At the PBE+D3(BJ) level, a sheet of NbWSe4 (C2/m) (1 layer) shows a work function of 5.3 eV.
At the GGA-PBEsol level, the (100) ZrGeSb surface (P4/nmm, tetragonal) (film thickness 7.6 Å) shows a work function of 4.1 eV.
According to AM05, a film, in (010) orientation, of NiSi (ca. 10 Å thick, outermost nickel exchanged for cobalt) has a work function of 4.7 eV.
At the GGA-PBEsol level, the (0001) Rh3W surface (P63/mmc, hexagonal) (film thickness 10.8 Å) shows a work function of 5.3 eV.
At the GGA-PBE level, the (111) fluorite-type NiSi2 surface (film thickness 12.4 Å) shows a work function of 4.5 eV. Measurements on NiSi2 (Fm-3m) find a work function of 5.03 eV.
According to r²SCAN, the (100) ordered Hf0.5Zr0.5O2 surface (Cmmm, orthorhombic) (film thickness 3.4 Å) has a work function of 5.9 eV.
According to LDA, the (100) Al2Ti surface (Cmmm, orthorhombic) (film thickness 5.9 Å) has a work function of 4.3 eV.
According to GGA-PBE, the (11-20) CoRh surface (R-3m, rhombohedral) (film thickness 5.3 Å) has a work function of 4.5 eV.
At the LDA level, a sheet of 4Hc-TaSe2 (P63mc) (3 layers) shows a work function of 5.7 eV. In the lab, TaSe2 (P63/mmc) shows a work function of 5.5 eV (film, 4 layers, in-situ ultraviolet photoemission).
According to GGA-PBE, the (10-10) ZrN surface (P63/mmc, hexagonal) (film thickness 11.1 Å) has a work function of 3.4 eV. Measurements on ZrN (Fm-3m) find a work function of 3.9 eV.
At the SCAN level, the (0001) surface of Te (P3121) (10.0 Å film) shows a work function of 4.5 eV. Experiment gives Te (trigonal, P3121) a work function of 4.69 eV (ceramic, ultraviolet photoelectron spectroscopy).
At the PBE+D3(BJ) level, a 2D sheet of 1T-TiSe2 (5 layers thick) shows a work function of 5.3 eV.
According to vdW-DF, the (10-11) Hf2N2Se surface (P-3m1, trigonal) (film thickness 5.6 Å) has a work function of 3.1 eV.
At the GGA-PBE level, the (111) surface of NaTl-type LiZn (Fd-3m) (3.5 Å film) shows a work function of 3.7 eV.
At the GGA-PBEsol level, the (110) Heusler InCu2La surface (film thickness 7.2 Å) shows a work function of 3.2 eV.
According to LDA, a sheet of VSe2 (P-3m1) (3 layers) (remark: not the ground state; doubtful) has a work function of 5.3 eV. Experimentally, VSe2 (P-3m1) has a work function of 5 eV (film, 1 layer, 300 K, synchrotron photoemission).